Simulation summary

Al₅Ir₄ in P-1; r2SCAN; mass density 11.60 g cm⁻³; average nearest-neighbor distance 2.507 angstrom; lattice constant a 4.013 angstrom; b 5.707 angstrom; length of lattice vector c 6.411 angstrom; ⟨dNN⟩ (Ir site, 12-fold coordination) 2.804 angstrom
SnPb₂SrTe₃S in Pm; r2SCAN; mh* (harmonic average over directions) 0.152 m_0
Ni₆GaZr in P4/mmm; MACE-MPA-0 (machine-learned potential); formation enthalpy -0.36 eV per atom
IrAgCs₂Cl₆ in Fm-3m; SCAN; average electron effective mass 0.39 m_0
MoKRbCl₄Br₂ in C2, -2.4% uniaxial strain parallel to [001]; HSE06; maximum site-projected spin moment 1.524 μB
Cu₂Y₂Te in P-6m2; PBEsol; volume per atom 22.4 A^3/atom
AlPt₄Fe₃ in Pmmm; HSE06; calculated bandgap energy 0.00 eV
ZnLi₂Si in F-43m; vdW-DF-cx; volume per atom 13.8 A^3/atom; vs experiment: ZnLi2Si (P-3m1): volume = 16.06 Å³/atom (diffraction)